First-principles data

Within HSE06, Ca3GeO [Imma, No. 74] (biaxially strained by +0.75% in the (001) plane) is found to have a longest distance from O to its first shell of neighbours of 2.386 Å and a strain normal to the (001) plane of -0.323 %.
CaMgNi4 [F-43m] was studied in PET-OMat-S (machine-learned potential), where its formation energy equals -0.20 eV/atom.
α-SnSe [Pnma] (-0.8% uniaxial strain along [100]) was studied in evGW@r²SCAN, where its calculated band gap equals 1.04 eV. In the lab, unstrained SnSe (orthorhombic, Pnma) shows a band gap of 0.9 eV.
In2Ga3As3Sb2 [R3m, No. 160] was studied in HSE06 (remark: doubtful: it includes the strain energy of another functional's geometry), where its formation energy equals -0.29 eV/atom.
Within N12, Nb8AsP7 [Cmm2, No. 35] is found to have a volume of 15.3 Å³/atom.
Within HSEsol, WP2 [Immm, No. 71] (in the TaP2 lattice) is found to have a calculated band gap of 0.00 eV. In experiments on unstrained WP2 (Cmc21), the band gap is 0 eV (a metal, no gap).
CoCuPd8 [Cmmm, No. 65] (under 6 GPa) was studied in r2SCAN, where its volume equals 13.9 Å³/atom.
Within LDA, SrGe2S3 [P-3m1, No. 164] is found to have a bulk modulus of 70 GPa.
GeSi5C2 [Amm2, No. 38] was studied in TPSS, where its density of states within about 0.2 eV of the Fermi level equals 0.121 states/eV per atom.
GePbSi3C4Sn [P1, No. 1] was studied in r2SCAN, where its hole mass (harmonic mean over directions) equals 0.317 m_e, its highest zone-centre vibration of the computed cell equals 777.3 cm⁻¹ and its energy of mixing from GeSi4C4Sn and GePb4C4Sn in the I-4 structure equals 25.34 meV/atom.
MgGeO3 [R32] was studied in PET-OMAD-S (machine-learned potential), where its elastic constant C44 equals 94.93 GPa, its Poisson's ratio (Hill average) equals 0.273, its longitudinal speed of sound in a polycrystal equals 7.899 km/s, its transverse speed of sound in a polycrystal equals 4.413 km/s and its elastic Debye temperature equals 685.9 K. In experiments on MgGeO3 (ilmenite structure, R-3), the longitudinal speed of sound is 7.97 km/s (polycrystal) and the transverse speed of sound is 4.21 km/s (polycrystal).
Within PBE0-1/3, AlNbO4 [F-43m, No. 216] is found to have a lowest optical phonon at the zone centre (negative if imaginary) of 54.34 cm⁻¹.
MgCdZnTe3 [P1, No. 1] was studied in MACE-MPA-0+D3(BJ) (machine-learned potential) (remark: without LO-TO splitting), where its highest zone-center phonon equals 253 cm-1.
Within PBEsol, CsNa2BN2 [I4/mmm] (remark: without LO-TO splitting) is found to have a highest zone-center phonon of 1638 cm-1.
Mn6GaSn2Si3 [Cmmm] (at 16 GPa) was studied in TM (remark: doubtful), where its density of states within about 0.4 eV of the Fermi level equals 0.843 states/eV per atom, its spin polarisation near the Fermi level equals 12.20 % and its largest spin moment on one atom equals 1.658 μB.
MgB2GeN4 [I-42m, No. 121] (uniaxial ε_[100] = +2.4%, ε⊥ = 0) was studied in evGW0@r²SCAN, where its calculated smallest direct gap equals 4.555 eV.